First-principles data

We ran GGA-PBEsol on trigonal Ge3C [P3m1] (+1.2% isotropic strain within the (10-10) plane) and found that its volume is 17.2 Å³ per atom.
We ran GFN1-xTB (tight binding) on monoclinic ordered Ge0.3Si0.7 [Cm] and found that its longitudinal speed of sound in a polycrystal is 6.743 km/s, its transverse speed of sound in a polycrystal is 3.742 km/s and its elastic Debye temperature is 438.8 K.
When orthorhombic Y2NBr3 [Ibam] (at 3 gigapascals) is calculated with r²SCAN, the volume is 23.2 Å³ per atom.
We ran PBEsol+D3(BJ) on trigonal Mg2ZnO3 [P-3m1] (uniaxial strain ε = -1% along [0001]) and found that its energy relative to the unstrained cell is 0.868 meV/atom and its uniaxial stress, positive in tension is -3.019 GPa.
We ran DFT-LDA on an atomically thin sheet of MoSeTe (biaxial strain ε_∥ = +3.6%) and found that its ionization potential is 5.41 eV.
When trigonal PdNi3Si2 [P-3m1] (at 6 gigapascals) is calculated with GGA-PBEsol, the density of states within about 0.2 eV of the Fermi level is 0.537 states/eV per atom.
When orthorhombic VCo3Si8 [Cmmm] is calculated with GGA-PBEsol, the density is 4.743 g/cm³, the mean distance to the nearest neighbour is 2.308 Å, the lattice constant a is 7.394 Å, the lattice constant b is 11.78 Å, the lattice constant c is 3.637 Å and the mean distance from the V site to its 8 nearest neighbours is 2.454 Å.
When In2Si2O7 [C2/m] (+1% biaxial strain in the (001) plane) is calculated with GGA-PBEsol (remark: doubtful), the hole mass (harmonic mean over directions) is 1.978 m_e.
We ran GGA-PBE on tetragonal Hf2NbTiO8 [P-42m] (uniaxial strain ε = -0.8% along [001]) and found that its net moment is 0.08 μB per atom.
When monoclinic Ga3AlAs2Bi2 [Cm] (lattice fixed to that of Ga3AlAs2Sb2) is calculated with GGA-PBEsol, the mean distance to the nearest neighbour is 2.488 Å and the mean distance from the Bi site to its 4 nearest neighbours is 2.667 Å.
We ran GGA-PBE on rhombohedral LaBiFe2O6 [R3] (-3% isotropic strain within the (11-20) plane) and found that its largest spin moment on one atom is 3.643 μB and its mean in-plane stress, positive in tension is -6.032 GPa.
We ran PET-OMAD-S (machine-learned potential) on Sc4In3N7 [R-3m] (R-3m order with 14% unlike pairs) and found that its bulk modulus is 191 GPa.
When Sc2Ge2Te5 [P-3m1] (P-3m1 order with 0% unlike pairs) is calculated with rev-vdW-DF2, the density is 5.847 g/cm³, the mean distance to the nearest neighbour is 2.869 Å, the lattice constant a is 4.096 Å and the lattice constant c is 34.13 Å.
We ran GGA-PBEsol on trigonal MnMoPAs [P3m1] (remark: not the ground state) and found that its computed band gap is 0.00 eV.
When rhombohedral Cs2In2Br3F3 [R3m] (+3.6% isotropic strain within the (0001) plane) is calculated with GGA-PBE, the computed smallest direct gap is 2.960 eV.
When orthorhombic ordered Mg0.4Zn0.6O [Imm2] (uniaxial strain ε = +1% along [100]) is calculated with PBE+D3(BJ) (remark: doubtful), the hole mass (harmonic mean over directions) is 1.272 m_e.
When α-quartz silica (+3% strain along the [1-100] axis, no transverse cell relaxation) is calculated with GGA-PBE (remark: without LO-TO splitting), the top optical phonon is 1137 cm⁻¹. As measured, unstrained SiO2 (P3221) has a highest zone-centre phonon of 1157 cm⁻¹ (1.5 K, infrared reflectivity fit).
We ran GGA-PBE on CuInCl4 [R-3m] (remark: doubtful: it includes the strain energy of another functional's geometry) and found that its energy of formation is -0.66 eV per atom.
We ran SevenNet-l3i5 (machine-learned potential) on PtCo4Al7 [Pmmm] and found that its shear modulus (Hill average) is 64.43 GPa and its Young's modulus (Hill average) is 167.6 GPa.
We ran GFN1-xTB (tight binding) on trigonal SnSi5C6 [P3m1] (-0.75% isotropic strain within the (10-10) plane) and found that its volume is 11.5 Å³ per atom.
We ran vdW-DF-cx on rhombohedral perovskite rubidium germanium iodide (-3% isotropic strain within the (10-10) plane) (remark: doubtful: the k-mesh, or the interpolation on it, may be too coarse) and found that its hole mass (harmonic mean over directions) is 0.070 m_e and its energy relative to the unstrained cell is 6.762 meV/atom.
When trigonal InGaSeS [P3m1] (at 3 gigapascals) is calculated with PET-OMat-S+D3(BJ) (machine-learned potential), the volume is 23.5 Å³ per atom.
When an atomically thin sheet of ordered W0.5Mo0.5Te2 is calculated with r²SCAN, the work function is 4.68 eV.
When trigonal Ge2TaAsTe5 [P3m1] is calculated with optB88-vdW, the volume is 29.2 Å³ per atom.
When Sr2TiSnO6 [Fm-3m] (+3% uniaxial strain along [110]) is calculated with GGA-PBEsol, the density is 5.691 g/cm³, the mean distance to the nearest neighbour is 2.126 Å, the shortest distance from O to its first shell of neighbours is 1.931 Å, the longest distance from O to its first shell of neighbours is 2.055 Å and the mean transverse strain is -0.732 %.
We ran GGA-PBE on CoNiGeSi [P21] (+3.6% uniaxial strain along [010]) and found that its computed band gap is 0.00 eV.
We ran PET-OMat-S (machine-learned potential) on orthorhombic W4Ag3 [Fmm2] and found that its volume is 16.7 Å³ per atom.
When half-Heusler MgNiBi (at 1 gigapascals) is calculated with DFT-LDA (remark: without LO-TO splitting), the top optical phonon is 233 cm⁻¹.
We ran PET-OMAD-S (machine-learned potential) on MgAg6Cl8 [Fm-3m] (remark: without LO-TO splitting) and found that its top optical phonon is 268 cm⁻¹.
When orthorhombic CrTaO4 (chromium tantalate) [Cmmm] (-1% isotropic strain within the (001) plane) is calculated with GGA-PBE (remark: without LO-TO splitting), the top optical phonon is 784 cm⁻¹.
When monoclinic V3Co4NiSi4 [Pm] (-0.8% isotropic strain within the (001) plane) is calculated with GGA-PBE, the lattice constant a is 5.816 Å, the lattice constant b is 3.539 Å, the lattice constant c is 6.891 Å, the density is 6.553 g/cm³, the mean distance to the nearest neighbour is 2.317 Å and the shortest distance from V to its first shell of neighbours is 2.498 Å.
We ran PET-MAD-S 1.6 (machine-learned potential) on orthorhombic Pb3SnSe2Te2 [Pmmm] and found that its lowest optical phonon at the zone centre (negative if imaginary) is -71.57 cm⁻¹.